Simulation summary

TaMo3S5Se3 [P3m1], +3% biaxial strain in the (0001) plane by r2SCAN+rVV10 → computed bandgap 0.00 eV
niobium dioxide fluoride (NbO2F) [P4/mmm, No. 123] by GW (G0W0@PBE) → computed bandgap 2.22 eV [measured: NbO2F (alloy, Pm-3m): band gap = 3.2 eV]